Calculated properties

Q: What does DFT-PBEsol give for K4HgP2 (R-3m) (remark: doubtful)?
A: The hole effective mass mh* harmonically averaged over directions is 2.245 m_e.

Q: What does rigid-ion Morse (force field) give for Mg3ZnO4 (C2/m) (+4.5% shear strain between [100] and [010])?
A: The ΔE vs. the undeformed cell is 5.876 meV atom⁻¹ and the shear component of the stress tensor is 4.465 GPa.

Task: estimate the DFT-PBEsol result for HfTi2VO8 (P-4m2) (+1.2% (001) biaxial strain).
Answer: net magnetization 0.07 μB/atom

Q: What does GW (G0W0 from PBE) give for fluorite CdF2 (-2% (111) biaxial strain)?
A: The calculated minimum direct band gap is 6.115 eV.
In the lab, unstrained CdF2 (Fm-3m) shows a smallest direct gap of 8.7 eV.

Q: What does DFT-PBE give for GaAlN2 (Cm) (+1% biaxial strain in the (010) plane)?
A: The hole effective mass mh* harmonically averaged over directions is 0.554 m_e, the ΔE vs. the undeformed cell is 2.567 meV atom⁻¹ and the average in-plane stress (tensile positive) is 3.768 GPa.

Task: estimate the DFT-PBEsol result for Ba2ZrSnO6 (Fm-3m) (+1.2% shear, axes [001] and [110]) (remark: doubtful).
Answer: hole effective mass mh* harmonically averaged over directions 1.175 m_e

Task: estimate the Tersoff (force field) result for wurtzite GaAs (P63mc) (+2% biaxial strain in the (10-10) plane, other dimensions held) (remark: without LO-TO splitting).
Answer: highest phonon wavenumber at q = 0 (without LO–TO splitting) 331 1/cm
Experiment gives GaAs (P63mc) a highest zone-centre phonon of 267 cm⁻¹ (nanostructure, Raman scattering at room temperature).

Task: estimate the DFT (LDA) result for Ba2AgAuBi2 (P-6m2) (-2% uniaxial strain along [0001]).
Answer: average volume per atom 30.3 Å3/atom